Computed values

[r2SCAN meta-GGA] CaLa2CoO6 (space group P21/c): energy of formation = -2.8 eV/atom
[HSE06+D3] monoclinic C8 F8 N8 S7 Sn8 Te1 (space group Cm, no. 8): calculated band gap = 3.4 eV
[the study of adsorption in HSE06+D4 (starting from r2SCAN's structures)] monoclinic In1 Nb1 O3(0 0 1) surface (space group C2/m, no. 12): adsorption energy of H by HSE06+D4 = 0.57 eV
[HSE06, as a correction to r2SCAN+rVV10] monoclinic Ga4 S7 Sn1(0 1 0) surface (space group Pc, no. 7): ionisation energy by HSE06 = 6.38 eV, electron affinity by HSE06 at the most stable face = 3.07 eV
[r2SCANh] triclinic ordered Mg0.9375Hg0.0625Ge0.5Si0.5N2 (space group P1, no. 1): energy of formation = -0.9 eV/atom
[r2SCAN meta-GGA] monoclinic C5 Ti6 (space group C2/m, no. 12): energy of formation = -1.0 eV/atom
[r2SCAN meta-GGA] Sc6Ir7Ga16 (space group Fm-3m), (331) surface: surface energy = 1.3 J/m2
[an optimally tuned hybrid (PBE-based, with a spin-orbit correction)] tetragonal Al2 Ge1 Se1 (space group I-42d, no. 122): calculated excess of the least direct gap over the band gap, by the optimally tuned hybrid = 0.12 eV
[r2SCAN meta-GGA] orthorhombic Pt1 Rb1 Si1 (space group Pnma, no. 62): net moment = 0.0 μB/atom
[r2SCAN meta-GGA] MnFe6Co5 (space group Cmmm), interstitial F: binding energy of one added F atom = -0.68 eV, volume that one added F atom takes up = 15.8 Å³, change of the cell's net moment with one F atom added = 2.32 μB
[HSEsol] Cd7Zn8SnTe12Se4 (space group P1): energy of formation = -0.6 eV/atom
[r2SCAN meta-GGA] tetragonal B1 S4 Sc5 (space group I4/m, no. 87): bulk modulus = 102 GPa
[r2SCAN+rVV10] orthorhombic K1 Mg5 Pt2(0 0 1) surface (space group Immm, no. 71): work function = 2.8 eV
[r2SCAN meta-GGA] tetragonal La1 Ni2 P2(1 0 1) surface (space group I4/mmm, no. 139), spin polarization neglected: work function = 4.5 eV
[r2SCAN meta-GGA] orthorhombic Au3 Ge2 Rb1 (space group Pmmn, no. 59): net moment = 0.0 μB/atom
[HSE06 hybrid DFT] monoclinic Br5 Na2 Sb1 (space group C2, no. 5): calculated band gap = 2.0 eV
[the study of adsorption in the RPA (on RPBE's orbitals and structures)] tetragonal Ge2 Ni2 Y1(0 0 1) surface (space group I4/mmm, no. 139): energy of CO on one atom less that at its best other site, in the RPA = 0.13 eV
[r2SCAN+rVV10] monoclinic O8 Ta2 V1 Zn2 (space group C2/c, no. 15): largest atomic moment = 2.09 μB, magnetisation = 0.00 T, lead of parallel spins over the best other order = -58 meV per magnetic atom
[the study of doping limits (r2SCAN+rVV10, against HSE06's band edges)] orthorhombic K2 S3 (space group Cmc21, no. 36): n-type doping limit below the conduction-band bottom = 0.50 eV, p-type doping limit above the valence-band top = -0.37 eV
[a hydrogen-like model (on r2SCAN's band mass)] zinc-blende SiC, Al_Si (remark: a hydrogen-like estimate): defect's acceptor level, above the valence-band top = 0.18 eV, defect's deepest level, from the nearer band edge = 0.18 eV
[r2SCAN meta-GGA] monoclinic Cr1 Li4 O6 Ti1(1 0 -1) surface (space group C2, no. 5) (remark: on (10−1), C next to Cr, H to Cr and O): barrier to splitting gaseous CH4 in r2SCAN = 1.31 eV, barrier to splitting adsorbed CH4 in r2SCAN = 1.40 eV, transition-state energy for splitting CH4 in r2SCAN = 1.31 eV
[r2SCAN meta-GGA] monoclinic La2 Na1 O6 Ru1 (space group P21/c, no. 14): largest atomic moment = 1.58 μB, magnetisation = 0.00 T, lead of parallel spins over the best other order = -9 meV per magnetic atom; vs lab value: ordered moment = 1.87 μB (monoclinic double perovskite, for Ru, 4 K, neutron powder diffraction)
[r2SCAN meta-GGA] ScPd4In3 (space group I4/mmm): bulk modulus = 133 GPa
[r2SCAN meta-GGA] Cu2Ga2Te3S (space group C2), (101) surface: adsorption energy of whole CH4 in r2SCAN = -0.09 eV
[r2SCAN+rVV10] AcMgTe (space group I4/mmm): calculated band gap = 0.0 eV
[HSE06, as a correction to r2SCAN+rVV10] rhombohedral In2 S3(0001) surface (space group R-3c, no. 167): ionisation energy by HSE06 = 7.33 eV, electron affinity by HSE06 = 5.85 eV
[HSE06+D3] orthorhombic As2 Ca2 Cd1 (space group Cmc21, no. 36): calculated band gap = 1.5 eV; vs lab value: band gap = 1.0 eV (UV/vis absorption)
[HSE06 hybrid DFT] Ca2Zr3O8 (space group C2/m): calculated least direct gap = 5.51 eV, calculated band gap with spin-orbit coupling = 5.40 eV
[r2SCAN meta-GGA] rhombohedral Cu1 Ga2 Li2 (space group R-3m, no. 166): volume = 14 Å³/atom
[r2SCAN meta-GGA] tetragonal Ir5 Sc3 Si2(2 0 1) surface (space group P4/mbm, no. 127): surface energy = 2.0 J/m2
[r2SCAN+rVV10] tetragonal Be1 Sb2 Si1 (space group P-4m2, no. 115): density = 4.79 g/cm³, cohesive energy = 3.53 eV/atom, states at Fermi level = 0.008 per eV per atom
[r2SCAN meta-GGA] tetragonal O2 Sc2 Sn1 (space group I4/mmm, no. 139): shear modulus = 33 GPa, Young's modulus = 87 GPa